| crystal | symmetry | case | theory | remark | result | observed |
|---|---|---|---|---|---|---|
| Zn2AsI | P-6m2 | at a pressure of 1 GPa | GGA-PBE | - | computed band gap 0.0 eV | - |
| ZnTa2O6 | C2/m | at 5 GPa | CHGNet 0.3.0+D3(BJ) (machine-learned potential) | - | volume 12 Å³/atom | ZnTa2O6 (Pbcn) at ambient pressure: volume = 11.32 Å³/atom (diffraction) |
| AgCdInSb2 | Cmc2_1 | - | GGA-PBE | - | lattice constant a 4.304 Å; lattice constant b 17.25 Å; lattice constant c 7.092 Å; density 7.298 g/cm³; mean distance to the nearest neighbour 2.935 Å; shortest distance from In to its first shell of neighbours 2.987 Å | - |
| Li2CdPb | Fm-3m | - | r²SCAN | doubtful | mean Fermi velocity 10.70 10⁵ m/s | - |
| Nb3AlC2 | P6_3/mmc | under biaxial strain of +1% in the (0001) plane | CHGNet 0.3.0 (machine-learned potential) | - | volume 14 Å³/atom | - |
| In3GaSe3S | P3m1 | -0.75% biaxial strain in the (0001) plane | HSE06@PBE | - | computed smallest direct gap 1.269 eV | - |
| CoHfO3 | R3c | - | GGA-PBE | - | density 8.212 g/cm³; mean distance to the nearest neighbour 2.041 Å; lattice constant a 5.263 Å; lattice constant c 14.44 Å; mean distance from the Co site to its 3 nearest neighbours 2.038 Å | - |
| Ir3Ni5Ge2Si6 | Pm | under biaxial strain of +2% in the (001) plane | PET-OMat-S (machine-learned potential) | - | volume 14 Å³/atom | - |
| Ti2TaC2Si | P6_3mc | (0001) biaxial strain, ε_∥ = +2.25%, ε_⊥ = 0 | GGA-PBE | doubtful | energy relative to the unstrained cell 16.43 meV/atom | - |
| SrLaFe3O7 | Cmm2 | - | PBE+U | - | formation energy -2.4 eV/atom | - |
| CaSrHf2O6 | Pmm2 | - | PBE+rVV10L | - | computed band gap 3.7 eV | - |
| Hf2TiCN2 | P3m1 | under biaxial strain of +0.5% in the (11-20) plane | SevenNet-l3i5 (machine-learned potential) | - | volume 11 Å³/atom | - |